Simulation summary

| formula | symmetry | case | experiment | theory | remark | result |
|---|---|---|---|---|---|---|
| Al7PAs6 | R3m, no. 160 | - | - | rev-vdW-DF2 | - | mh* (harmonic average over directions) 0.267 mₑ |
| C20H16Br2 | P-1, no. 2 | under 6 GPa | - | r2SCAN+D4 | doubtful: the cell isn't fully relaxed | mh* (harmonic average over directions) 1.734 mₑ |
| C10H6Cl2N2S2 | P-1, no. 2 | - | - | r2SCAN+D3(BJ) | doubtful: the cell isn't fully relaxed | mh* (harmonic average over directions) 5.935 mₑ |
| AgK5O2Se | P4/mmm, no. 123 | - | - | r²SCAN | doubtful | mh* (harmonic average over directions) 2.256 mₑ |
| LiAlSe2 | I-42d | -2.4% uniaxial strain along [100], other dimensions held | - | r²SCAN | - | mh* (harmonic average over directions) 0.600 mₑ; strain-induced change in total energy 2.523 meV per atom; applied uniaxial stress (σ > 0 for tension) -1.452 GPa |
| MnK2Br4 | I4/mmm, no. 139 | - | - | r²SCAN | not the ground state | mh* (harmonic average over directions) 0.513 mₑ; Hill shear modulus 8.69 GPa; polycrystalline Young's modulus (Hill) 22.82 GPa; C11 37.77 GPa; C12 8.95 GPa; C13 13.10 GPa |
| Sb2Sc2Se3Te3 | R3m, no. 160 | - | - | rev-vdW-DF2 | doubtful: the gap is so narrow that the bands may be inverted | mh* (harmonic average over directions) 0.183 mₑ |
| Li5SbO5 | C2/m, no. 12 | at the lattice parameters of Li5BiO5 | - | r²SCAN | doubtful | mh* (harmonic average over directions) 2.807 mₑ |
| Al6AsP5 | Cm, no. 8 | [001] axis strained uniaxially by -1% | - | GGA-PBEsol | - | mh* (harmonic average over directions) 0.367 mₑ; strain-induced change in total energy 0.801 meV per atom; applied uniaxial stress (σ > 0 for tension) -1.189 GPa |
| InGa2P2As | Pmm2, no. 25 | - | - | GGA-PBEsol | - | mh* (harmonic average over directions) 0.130 mₑ |
| HgBeSi2As4 | I-4, no. 82 | - | - | mTASK | - | mh* (harmonic average over directions) 0.217 mₑ |
| Rb2TiWN4 | I-4 | - | - | r²SCAN | - | mh* (harmonic average over directions) 0.706 mₑ |
| C24H22N2O4 | P-1, no. 2 | under 1.5 GPa | - | HSE06+D3(BJ) | doubtful | mh* (harmonic average over directions) 2.265 mₑ |
| Be2Pb3S5 | I4/mmm, no. 139 | - | - | r²SCAN | - | mh* (harmonic average over directions) 3.871 mₑ |
| WSe2 (tungsten diselenide) | P-6m2, no. 187 | under 2 GPa | WSe2 (1H monolayer, P63/mmc): hole mass 0.42 m_e (monolayer, doped, scanning SET compressibility) | DFT-LDA | doubtful | mh* (harmonic average over directions) 1.120 mₑ |
| Ge2SeTe | - | isolated sheet | - | r²SCAN | - | mh* (harmonic average over directions) 0.105 mₑ |
| CdSr2Ba3O6 | C2, no. 5 | - | - | r²SCAN | doubtful | mh* (harmonic average over directions) 4.401 mₑ |
| Mo2TiS8 | P-3m1, no. 164 | at the lattice parameters of ZrMo2S8 | - | r2SCAN+D3(BJ) | - | mh* (harmonic average over directions) 0.844 mₑ |
| SnHfPb2O6 | P4/mmm, no. 123 | - | - | MGGAC | - | mh* (harmonic average over directions) 0.524 mₑ |
| BP (boron phosphide) | P63/mmc, no. 194 | -1.5% (0001) biaxial strain | - | r²SCAN | - | mh* (harmonic average over directions) 0.335 mₑ |
| PS3F | Pc, no. 7 | - | - | GLLB-SC | - | mh* (harmonic average over directions) 1.565 mₑ |
| C10H5ClO3 | P-1, no. 2 | - | - | HSE06+D3(BJ) | doubtful | mh* (harmonic average over directions) 7.622 mₑ |
| YKCs2Br6 | Fm-3m, no. 225 | +3.6% (001) biaxial strain | - | HSE | doubtful | mh* (harmonic average over directions) 2.080 mₑ |
| beta-PbO | Pbcm | at 2 GPa | - | rev-vdW-DF2 | - | mh* (harmonic average over directions) 1.809 mₑ |
| Pb5HgSe3Te3 | P3m1 | - | - | GGA-PBEsol | - | mh* (harmonic average over directions) 0.349 mₑ |
| InS (indium monosulfide) | Pnnm, no. 58 | applied [010]–[001] shear of +4.5% | - | BLYP | - | mh* (harmonic average over directions) 0.561 mₑ |
| CdIn4Se7 | C2/c | - | - | r²SCAN | doubtful | mh* (harmonic average over directions) 0.542 mₑ |
| Al5As3Se3 | Pmm2 | at 1 GPa | - | SCAN+rVV10 | - | mh* (harmonic average over directions) 0.936 mₑ |
| C12H10Cl2HgN2O4 | P-1, no. 2 | - | - | r²SCAN | doubtful | mh* (harmonic average over directions) 2.055 mₑ |
| Be5Hg3S7Se | P3m1, no. 156 | - | - | GGA-PBEsol | - | mh* (harmonic average over directions) 0.478 mₑ |
| K2MnS2 | Ibam | +0.75% uniaxial strain along [100] | unstrained K2MnS2 (orthorhombic K2MnS2 type, Ibam): ordered moment 2.279 μB (single crystal, for Mn, 4 K, single-crystal neutron diffraction) | GGA-PBEsol | - | mh* (harmonic average over directions) 0.943 mₑ; maximum site-projected spin moment 4.058 Bohr magnetons; strain-induced change in total energy 0.029 meV per atom; applied uniaxial stress (σ > 0 for tension) 0.168 GPa |
| AlTlPAs | Cm, no. 8 | - | - | GGA-PBEsol | doubtful: the gap is so narrow that the bands may be inverted | mh* (harmonic average over directions) 0.070 mₑ |